Simulation summary

Compound; Symmetry; Case; Theory; Result
Ga₃₉Mg₂Nb₁₁O₄; Cmmm; -; r2SCAN meta-GGA; magnetic moment 0.00 μB per atom
IrNiSn₂(101̄0) slab; P3̄m1; sites: 1; RPA, on RPBE's structures; RPA adsorption energy of H -0.73 eV
PdSeSr; Cmcm; neutral Se-site vacancy; r2SCAN meta-GGA; total magnetic moment difference (cell with one vacancy minus perfect cell) 0.00 μB
In₂OSc₄; I4/mmm; -; r2SCAN meta-GGA; bulk modulus 83 GPa
Ga₂NY₄; I4/mmm; -; r2SCAN meta-GGA; lowest antisite pair formation energy 3.65 eV
Ca3Pb4Se7; R3; carriers: holes; HSE06 with spin-orbit coupling where it matters, averaged at 300 K, over all directions; avg. mh* at the HSE06 level 0.46 mₑ
Cu₉K; P3̄; -; r²SCAN+rVV10; volume per atom 16.5 Å³ per atom
ScHfSi; P4/nmm; -; r2SCAN meta-GGA; bulk modulus 103 GPa
Na₂O₉Si₄; C2/m; -; HSE06 hybrid DFT; theoretical VBM–CBM gap 6.34 eV
Al₂Be₂MgN₄; P3̄m1; -; HSE06 hybrid DFT; theoretical VBM–CBM gap 4.04 eV
MnO₄U; Imma; -; r²SCAN+U; "maximum on-site magnetic moment 4.12 μB; μ_0M_s 0.74 T; lowest energy among non-FM spin configurations, referenced to FM 6 meV per magnetic atom"
In₂Ni₅Zn₃; C2/m; -; r2SCAN meta-GGA; "theoretical density 9.15 g/cm³; formation energy with respect to competing phases 78 meV per atom; atomization energy per atom 3.41 eV atom⁻¹; electronic DOS g(EF) 0.47 per eV per atom"
Ga₃O₆Sc; P2₁/m; -; r2SCAN meta-GGA; volume per atom 11.1 Å³ per atom
HgMgP₄Si₂; I4̄; -; r2SCAN meta-GGA; "theoretical density 4.01 g/cm³; formation energy with respect to competing phases -5 meV per atom; atomization energy per atom 3.46 eV atom⁻¹"
Na3Sr2SbO6; Fddd; -; r2SCAN meta-GGA; bulk modulus 84 GPa
double perovskite Ba₂MgO₆W; Fm3̄m; -; a hybrid's calculation of manganese's light (HSE06 ΔSCF on r²SCAN+U's structure, scaled to measurement); Mn²⁺ emission energy 1.71 eV